First-principles data

Q: What does AM05 give for antiperovskite Sr3PbO (space group Pm-3m) (-1% biaxial strain in the (110) plane) (remark: without LO-TO splitting)?
A: The highest-frequency Γ mode without LO–TO splitting is 269 cm⁻¹.

Task: estimate the GGA-PBEsol result for BaNiSn2Ge (space group No. 107) (remark: without LO-TO splitting).
Answer: highest-frequency Γ mode without LO–TO splitting 224 cm⁻¹

Task: estimate the PET-MAD-S 1.6 (machine-learned potential) result for AgCd2AlS4 (space group No. 121) (remark: without LO-TO splitting).
Answer: highest-frequency Γ mode without LO–TO splitting 427 cm⁻¹

Q: What does GGA-PBEsol give for BaSnO3 (space group R-3c) (remark: without LO-TO splitting)?
A: The highest-frequency Γ mode without LO–TO splitting is 740 cm⁻¹.
Experiment gives BaSnO3 (cubic perovskite, Pm-3m) a highest zone-centre phonon of 723 cm⁻¹ (single crystal, LO3 mode, flux-grown, far-IR spectroscopy).

Q: What does HSE give for Mg2LaHgP3 (space group No. 194) (remark: without LO-TO splitting)?
A: The highest-frequency Γ mode without LO–TO splitting is 396 cm⁻¹.

Q: What does PET-MAD-S 1.6 (machine-learned potential) give for ScNb2Mo (space group Immm) (remark: without LO-TO splitting)?
A: The highest-frequency Γ mode without LO–TO splitting is 268 cm⁻¹.

Q: What does GGA-PBEsol give for In2AlP2N (space group No. 8) (remark: without LO-TO splitting)?
A: The highest-frequency Γ mode without LO–TO splitting is 664 cm⁻¹.

Q: What does GGA-PBEsol give for LiCa2AlO4 (space group I-42m) (remark: without LO-TO splitting)?
A: The highest-frequency Γ mode without LO–TO splitting is 655 cm⁻¹.

Q: What does HSE give for Cu3Au-type MnNi3 (remark: without LO-TO splitting)?
A: The highest-frequency Γ mode without LO–TO splitting is 290 cm⁻¹.

Q: What does GGA-PBEsol give for MgZrCu4 (space group F-43m) (remark: without LO-TO splitting)?
A: The highest-frequency Γ mode without LO–TO splitting is 314 cm⁻¹.

Task: estimate the HSE result for AlBP2 (space group No. 156) (remark: without LO-TO splitting).
Answer: highest-frequency Γ mode without LO–TO splitting 753 cm⁻¹

Task: estimate the PET-OMAD-S (machine-learned potential) result for MgCuP (space group No. 186) (remark: doubtful: it relaxed to a cell whose proportions differ from the given one's by over 8%; without LO-TO splitting).
Answer: highest-frequency Γ mode without LO–TO splitting 337 cm⁻¹

Q: What does r²SCAN give for ilmenite-type NaNbO3 (space group R-3) (remark: without LO-TO splitting)?
A: The highest-frequency Γ mode without LO–TO splitting is 794 cm⁻¹.

Q: What does rev-vdW-DF2 give for ordered W0.5Mo0.5S2 (space group No. 187) (uniaxial ε_[11-20] = -3%, ε⊥ = 0) (remark: without LO-TO splitting)?
A: The highest-frequency Γ mode without LO–TO splitting is 466 cm⁻¹.

Task: estimate the MACE-MPA-0 (machine-learned potential) result for AuGaTe2 (space group No. 122) (remark: without LO-TO splitting).
Answer: highest-frequency Γ mode without LO–TO splitting 181 cm⁻¹

Task: estimate the r²SCAN result for Al4CO4 (space group Cmc21) (+1.5% uniaxial strain along [001]) (remark: without LO-TO splitting).
Answer: highest-frequency Γ mode without LO–TO splitting 915 cm⁻¹

Task: estimate the PET-OMat-S (machine-learned potential) result for W2MoGeC4 (space group No. 156) (+1% (11-20) biaxial strain) (remark: without LO-TO splitting).
Answer: highest-frequency Γ mode without LO–TO splitting 660 cm⁻¹

Task: estimate the MACE-MPA-0 (machine-learned potential) result for CdAl5 (space group No. 2) (remark: doubtful; without LO-TO splitting).
Answer: highest-frequency Γ mode without LO–TO splitting 243 cm⁻¹

Task: estimate the GGA-PBEsol result for KBaBO3 (space group C2/m) (remark: without LO-TO splitting).
Answer: highest-frequency Γ mode without LO–TO splitting 1233 cm⁻¹

Q: What does r²SCAN give for Ni3SnN (space group No. 221) (-3% (111) biaxial strain) (remark: without LO-TO splitting)?
A: The highest-frequency Γ mode without LO–TO splitting is 525 cm⁻¹.

Task: estimate the optB86b-vdW result for Sn2AsTe (space group R-3m) (remark: without LO-TO splitting).
Answer: highest-frequency Γ mode without LO–TO splitting 135 cm⁻¹

Task: estimate the GGA-PBEsol result for PdAg3Zn4 (space group No. 123) (remark: without LO-TO splitting).
Answer: highest-frequency Γ mode without LO–TO splitting 182 cm⁻¹

Q: What does r²SCAN give for W2GaP (space group No. 99) (remark: without LO-TO splitting)?
A: The highest-frequency Γ mode without LO–TO splitting is 311 cm⁻¹.

Q: What does PET-OMat-S+D3(BJ) (machine-learned potential) give for MgCd6Se6Te (space group R3m) (remark: without LO-TO splitting)?
A: The highest-frequency Γ mode without LO–TO splitting is 314 cm⁻¹.

Q: What does GGA-PBEsol give for MoNi (space group No. 51) (remark: without LO-TO splitting)?
A: The highest-frequency Γ mode without LO–TO splitting is 257 cm⁻¹.

Task: estimate the r²SCAN result for Ir2PtAl4 (space group No. 166) (remark: without LO-TO splitting).
Answer: highest-frequency Γ mode without LO–TO splitting 372 cm⁻¹

Q: What does GGA-PBEsol give for ordered Mg0.75Zn0.25O (space group No. 47) (under 16 GPa pressure) (remark: without LO-TO splitting)?
A: The highest-frequency Γ mode without LO–TO splitting is 616 cm⁻¹.

Q: What does HISS give for SrGe3Si (space group No. 107) (remark: without LO-TO splitting)?
A: The highest-frequency Γ mode without LO–TO splitting is 328 cm⁻¹.

Q: What does GGA-PBEsol give for NbW2CN2 (space group No. 8) (remark: without LO-TO splitting)?
A: The highest-frequency Γ mode without LO–TO splitting is 676 cm⁻¹.

Q: What does r²SCAN give for Al6WO12 (space group No. 148) (under 6 GPa pressure) (remark: without LO-TO splitting)?
A: The highest-frequency Γ mode without LO–TO splitting is 922 cm⁻¹.

Task: estimate the rev-vdW-DF2 result for N (space group No. 194) (under 1.5 GPa pressure) (remark: without LO-TO splitting).
Answer: highest-frequency Γ mode without LO–TO splitting 2344 cm⁻¹
When N2 (Pa-3) at ambient pressure is measured, the highest zone-centre phonon is 2328 cm⁻¹ (Raman).

Task: estimate the PET-MAD-S 1.6 (machine-learned potential) result for ScVN2 (space group No. 166) (lattice parameters set to ScTiN2 values) (remark: without LO-TO splitting).
Answer: highest-frequency Γ mode without LO–TO splitting 613 cm⁻¹